DFT results

formula	symmetry	system	functional	remark	formation energy [eV/atom]	experiment
orthorhombic nickel monogermanide	-	-	optB88-vdW	doubtful: it includes the strain energy of another functional's geometry	-0.18	-
PdNi3Ge2Si2	Pm	-	PET-OMat-S (machine-learned potential)	-	-0.39	-
Al₆Te₂SSe₃	-	sheet	DFT-PBEsol	-	-0.56	-
In4P3N	P-43m	-	DFT-PBE	-	-0.06	-
LaLuY₂O₆	No. 156	-	DFT-PBE	-	-3.50	-
ZrSnSe₄	No. 10	sheet, layer number N = 1	rVV10	doubtful: it includes the strain energy of another functional's geometry	-0.63	-
NbW2MoSe8	P-6m2	-	vdW-DF2	doubtful: it includes the strain energy of another functional's geometry	-0.45	-
indium(II) telluride (InTe)	No. 160	-	SevenNet-0 (machine-learned potential)	doubtful: it includes the strain energy of another functional's geometry	-0.34	InTe (I4/mcm): formation enthalpy = -17.2 kcal/mol (298 K)
InS	P63/mmc	-	DFT (LDA)	doubtful: it includes the strain energy of another functional's geometry	-0.63	InS (Pnnm): formation enthalpy = -138.1 kJ/mol, or -0.7157 eV/atom (298.15 K)
L12 TiPt3	Pm-3m	-	DFT-r2SCAN	-	-0.92	-
BaLa₂Cl₈	No. 12	-	PET-OMat-S (machine-learned potential)	-	-2.62	-
LaSc₂BiO₆	No. 146	-	revPBE	doubtful: it includes the strain energy of another functional's geometry	-2.82	-
SnGeSb₂SeTe₄	No. 8	-	DFT-PBEsol	-	-0.12	-
SrCo₂As₂	No. 139	-	MACE-MPA-0 (machine-learned potential)	-	-0.62	-
NbWMoS₆	No. 8	-	PET-MAD-S 1.6 (machine-learned potential)	doubtful: it includes the strain energy of another functional's geometry	-1.05	-
SrCaNbTiO6	Pmmm	-	r2SCAN+rVV10	doubtful: it includes the strain energy of another functional's geometry	-3.34	-
Ge₄STe₃	No. 6	-	r2SCAN+rVV10	-	-0.07	-
T′-phase neodymium copper oxide	-	-	DFT-r2SCAN	-	-2.76	-
hafnium titanate (HfTiO₄)	No. 4	-	DFT-PBE	doubtful: it includes the strain energy of another functional's geometry	-3.28	HfTiO4 (orthorhombic alpha-PbO2 type, disordered, Pbcn): formation enthalpy = -2034 kJ/mol (powder, 298 K, oxide-melt solution calorimetry with tabulated oxide enthalpies)
In₃GaTeSe₃	No. 156	-	revPBE	doubtful: it includes the strain energy of another functional's geometry	-0.43	-
Mn₄SbAs₃	No. 187	-	DFT-r2SCAN	doubtful: it includes the strain energy of another functional's geometry	-0.36	-
Hf₂CN	No. 166	-	DFT-PBEsol	-	-1.57	-
CdZrCSe	No. 156	-	DFT-r2SCAN	doubtful: it includes the strain energy of another functional's geometry	-0.09	-
Cs₁₂O₂Br₅Cl₃	No. 155	-	SevenNet-0 (machine-learned potential)	-	-1.70	-